Calculated properties

crystal & space group & system & functional & remark & computed electronic band gap [eV] & expt. \\
\hline
tetragonal AgAlO$_{2}$ & I$\bar{4}$2d, #122 & - & DFT-HSE06 & - & 2.33 & AgAlO2 (Pna21): band gap = 2.83 eV \\
InAlB2P4 & Pmm2 & at 2.5 GPa & r2SCANh & - & 1.07 & - \\
Sr2Mn3As2O2 & I-4m2 & on the lattice of Ba2Mn3As2O2 & DFT-HSE06 & doubtful & 0.31 & - \\
trigonal La$_{3}$YS$_{6}$ & P3m1, #156 & under biaxial strain of -1.5% in the (11$\bar{2}$0) plane & DFT-PBEsol & - & 1.90 & - \\
BaMgPH & P63mc & - & DFT-HSE06 & - & 1.91 & - \\
trigonal ordered Mg$_{0.375}$Zn$_{0.625}$S & P3m1, #156 & - & r2SCANh & - & 3.56 & - \\
rhombohedral ordered PbS$_{0.25}$Te$_{0.75}$ & R3m, #160 & - & DFT-HSE06 & - & 1.05 & - \\
tetragonal Mg$_{8}$Cu$_{2}$AlZn & P422, #89 & uniaxial strain ε = -1% along [001] & DFT-HSE06 & - & 0.00 & - \\
rhombohedral Ru$_{2}$GeO & R3m, #160 & - & DFT-r2SCAN & - & 0.00 & - \\
GaSiSb & P-3m1 & on the lattice of GaGeSb & DFT-HSE06 & - & 0.00 & - \\
monoclinic AgBO$_{2}$ & C2/m, #12 & - & GW (G0W0 from r2SCAN) & - & 3.65 & - \\
orthorhombic GaN & Cmc2$_{1}$, #36 & - & mTASK & - & 2.82 & GaN (hexagonal, P63mc): band gap = 3.36 eV (300 K) \\
MgCN2 & R-3m & - & DFT-HSE06 & - & 5.06 & - \\
tetragonal W$_{2}$SO$_{5}$ & P4mm, #99 & +1.5% biaxial strain in (110), no Poisson relaxation & DFT-HSE06 & - & 1.67 & - \\
orthorhombic AgCu$_{2}$PS$_{4}$ & Pmn2$_{1}$, #31 & - & DFT-HSE06 & - & 2.41 & - \\
infinite-layer SrCuO$_{2}$ & - & uniaxial strain ε = +0.75% along [100] & WC & - & 0.00 & unstrained SrCuO2 (phase not stated): optical gap = 1.8 eV \\
rhombohedral Hf$_{2}$Ti$_{2}$Ru & R$\bar{3}$m, #166 & in the Ti$_{2}$Nb$_{2}$Ru lattice & r2SCAN+rVV10 & - & 0.00 & - \\
BiCuSeO & P4/nmm & +1.5% biaxial strain in the (001) plane & DFT-HSE06 & - & 1.07 & unstrained BiCuSeO (ZrSiCuAs type, P4/nmm): band gap = 0.82 eV \\
tetragonal K$_{2}$TeI$_{4}$ & I4/mmm, #139 & - & DFT-r2SCAN & - & 1.67 & - \\
orthorhombic ordered Hf$_{0.5}$Ti$_{0.5}$GeO$_{4}$ & Cmmm, #65 & - & DFT-HSE06 & - & 3.10 & - \\
CdZrZn & P4/nmm & - & DFT-HSE06 & - & 0.00 & - \\
cubic MgSc$_{2}$O$_{4}$ & Fd$\bar{3}$m, #227 & - & GW (G0W0 from r2SCAN) & - & 6.44 & - \\
tetragonal NaAgCdGeSe$_{4}$ & I$\bar{4}$, #82 & uniaxial strain ε = +1% along [100] & DD-RSH-CAM & - & 2.33 & - \\
IrNiSi2 & Pmm2 & - & DFT-HSE06 & - & 0.00 & - \\